Calculated properties

1. rhombohedral K4RuN6O12 [R-3], neutral K vacancy (site 1 of 2), 46-atom cell: revTPSS (remark: doubtful) total spin magnetic moment of the cell 0.314 μ_B, largest atomic spin magnetic moment 0.288 μ_B
2. Te6Se17IO6 [P1]: GGA-PBEsol (remark: doubtful: the moment doesn't fit the electron count, so bands are partly filled on this k-mesh) largest atomic spin magnetic moment 0.151 μ_B
3. rhombohedral Hg2Zn3Se4Te(010) surface [R3m], 8.4 Å film: r2SCAN+D4 E_vac − E_CBM 4.31 eV
4. orthorhombic La2Ni3AlGe4 [C222], Si-for-Ge substitution (site 1 of 3), 1 in 12: LDA density of states N(E) averaged over approximately EF ± 0.4 eV 0.426 states/eV per atom
5. monoclinic Mo4S5Se2Te [Pm]: PET-MAD-S 1.6+D3(BJ) (machine-learned potential) average volume per atom 19.6 Å^3/atom
6. rhombohedral In2Te3(10-11) surface [R-3c], 9.2 Å film: vdW-DF (remark: doubtful: it includes the strain energy of another functional's geometry) surface formation energy -0.08 J m-2
7. tetragonal MgZr3Ti2 [P4/mmm], In-for-Mg substitution, 1 in 4: HSE06 (remark: doubtful: it includes the strain energy of another functional's geometry) ΔE_sub -0.81 eV
8. AgIn4 [I4/mmm], (110) surface, 4.6 Å film: SCAN+rVV10 (remark: doubtful) density of states N(E) averaged over approximately EF ± 0.2 eV 0.454 states/eV per atom
9. NiPdCu4Zn6 [I4/mmm]: GGA-PBEsol density of states N(E) averaged over approximately EF ± 0.4 eV 0.327 states/eV per atom, largest normal-mode wavenumber at the simulation cell's Brillouin-zone center 235.7 cm-1
10. tetragonal LiAlSe2 [P-4m2]: HSE12 theoretical band gap 3.61 eV [experiment: LiAlSe2 (Pna21): band gap 3.6 eV (powder, optical band gap)]
11. cubic CaInF6(001) surface [Fm-3m], 12.9 Å film: LDA theoretical band gap 0.00 eV
12. monoclinic CrRu5 [Cm]: SCAN+rVV10 density of states N(E) averaged over approximately EF ± 0.4 eV 0.849 states/eV per atom
13. monoclinic CaTl2Br4 [C2/m]: SevenNet-0 (machine-learned potential) formation enthalpy -1.49 eV atom⁻¹
14. Nb14MoRh [P4/mmm], neutral Nb vacancy (site 2 of 5), 32-atom cell, from the pure elements: HSE06 (remark: doubtful: it includes the strain energy of another functional's geometry) energy of formation 2.52 eV
15. Ag7In6 [R-3m], (10-11) surface, 4.8 Å film: HSE06 workfunction 4.11 eV
16. trigonal SrLaAg2Ge2 [P-3m1], neutral H at an interstitial site, 24-atom cell, from the pure elements: PET-OMat-S (machine-learned potential) energy of formation -0.16 eV
17. rhombohedral Li4RuH6 [R-3c], neutral O at an interstitial site, 44-atom cell: PBEsol+DMFT maximum dynamically screened moment of a d shell in the paramagnetic state 0.058 μ_B, maximum equal-time d-shell moment 1.175 μ_B
18. triclinic Pb3CdSn3Te7 [P1], neutral Te on the Sn site (site 3 of 3), 28-atom cell, from the pure elements: r²SCAN energy of formation 1.24 eV
19. GaAl3P2Sb2 [Cm]: r²SCAN bulk modulus 68 GPa
20. orthorhombic Ti4ZnN2 [Cmcm], neutral Ti vacancy (4-fold site), 42-atom cell: SG4 density of states N(E) averaged over approximately EF ± 0.4 eV 0.539 states/eV per atom
21. tetragonal VCo4Al5(101) surface [P4/mmm], 8.3 Å film: r²SCAN (remark: doubtful) net spin moment 0.35 Bohr magnetons per atom
22. Cr9Li2Si16 [C2], middle pair: r2SCAN+rVV10 total spin magnetic moment of the cell 6 μ_B, largest atomic spin magnetic moment 0.835 μ_B
23. monoclinic CaV3O8(110) surface [C2/m], 9.3 Å film: HSE06 largest atomic spin magnetic moment 0.668 μ_B
24. monoclinic SnTiO3(010) surface [P2_1/m], 5.6 Å film: GGA-PBEsol theoretical lowest direct bandgap 2.394 eV